1. Mn₂SiO₄ in #62: BEEF-vdW (remark: in its own antiferromagnetic order) net magnetization 0.00 Bohr magnetons per atom
2. FeI₂ in #164: PBE+U (remark: in its own antiferromagnetic order) net magnetization 0.00 Bohr magnetons per atom
3. RhHf in #221: PBE+D3 net magnetization 0.00 Bohr magnetons per atom
4. FeSiO₃ in #61: DFT (LDA) (remark: it relaxed far from the starting structure; in its own antiferromagnetic order) net magnetization 0.00 Bohr magnetons per atom
5. Cd₂EuP₂ in #164: vdW-DF-cx net magnetization 1.40 Bohr magnetons per atom; vs expt.: saturation moment per atom = 1.38 μB (trigonal CaAl2Si2-type, 1.8 K, magnetometry)
6. inverse spinel Fe₂MgO₄ in #74: revPBE+D3 (remark: D3 may have made this false) net magnetization 0.00 Bohr magnetons per atom; vs expt.: Fe2MgO4 (spinel, Fd-3m): saturation moment per atom = 0.157 μB
7. pyrite-type MnTe₂ in #205: revPBE (remark: in its own antiferromagnetic order) net magnetization 0.00 Bohr magnetons per atom
8. L12 PtFe₃ in #221: AM05 (remark: in its own antiferromagnetic order) net magnetization 0.00 Bohr magnetons per atom; vs expt.: saturation moment per atom = 2.24 μB (Cu3Au type, 0 K, ordered state)
9. BiMnO3 in C2/c: revPBE net magnetization 0.80 Bohr magnetons per atom; vs expt.: saturation moment per atom = 0.784 μB (monoclinic distorted perovskite, magnetization)
10. natalyite (VNaSi₂O₆): vdW-DF-cx net magnetization 0.20 Bohr magnetons per atom
11. Co2MnGe in Fm-3m: LAK net magnetization 1.31 Bohr magnetons per atom; vs expt.: saturation moment per atom = 1.246 μB (L21 Heusler, 5 K, SQUID magnetometry)
12. C14 Mn₂Hf: r2SCAN+D3 (remark: in its own antiferromagnetic order) net magnetization 0.00 Bohr magnetons per atom